{"compound": "GeSiSn2", "space_group": "Pm, #6", "system": "neutral Sn_i, 24-atom cell", "method": "r²SCAN+SOC", "DOS within ~0.4 eV of EF [states/eV per atom]": 0.161}
{"compound": "K2S3Te", "space_group": "P2_1/c, #14", "method": "LAK", "calculated maximum gap around the Fermi energy [eV]": 2.760, "calculated ε(lowest unoccupied) − ε(highest occupied) [eV]": 2.760}
{"compound": "intermetallic Mg3RhAg2", "system": "(101) film, about 9 Å thick (on the ordered crystal's own axes), with Zn for the outermost Ag", "method": "HSE06", "remark": "doubtful", "E_vac − EF [eV]": 3.63}
{"compound": "intermetallic CaZnIn4", "space_group": "Cmcm, #63", "system": "(110) surface plane, 8.6 Å film", "method": "HISS", "calculated band gap [eV]": 0.00}
{"compound": "Cu2HfSe2Te", "space_group": "C2/m, #12", "system": "(110) surface plane, 3.8 Å film", "method": "PBEsol", "ionization potential [eV]": 5.41}
{"compound": "Au2Ca2PSb", "space_group": "P3m1, #156", "system": "(11-20) surface plane, 8.9 Å film", "method": "r2SCAN", "CBM depth below vacuum [eV]": 3.11}
{"compound": "intermetallic CaAuBi", "space_group": "F-43m, #216", "method": "PET-OMAD-S (machine-learned potential)", "atomic volume [Å^3/atom]": 26.7, "experimental value": "volume = 26.80 Å³/atom (diffraction)"}
{"compound": "cadmium mercury zinc telluride (Cd3HgZn2Te6)", "space_group": "Pm, #6", "system": "Sb_Te (next to 1 Cd and 3 Zn), 1 in 12", "method": "r2SCAN", "substitutional energy [eV]": 1.61}
{"compound": "S6SeTeW4", "space_group": "Pm, #6", "method": "r²SCAN+D3(BJ)", "directionally averaged hole effective mass (harmonic mean) [m_e]": 0.753, "shear modulus (VRH average) [GPa]": 39.92, "Hill-averaged Young's modulus [GPa]": 97.41, "alloy formation enthalpy from the R3m parent compounds W2S3Te and W2S3Se [meV per atom]": -3.247, "ν_VRH": 0.220}
{"compound": "La4Cs4Se3STe4", "space_group": "R3m", "method": "r2SCAN", "E_form [eV per atom]": -1.93}
{"compound": "intermetallic HfVAu4", "space_group": "P4/mmm, #123", "system": "(101) surface plane, 6.4 Å film", "method": "r2SCAN", "E_surf [J m⁻²]": 1.82}
{"compound": "Ti5Ru8Al3", "space_group": "P2/m", "system": "neutral Ti vacancy (next to 8 Ru), 32-atom cell", "method": "r2SCAN", "DOS within ~0.4 eV of EF [states/eV per atom]": 0.630}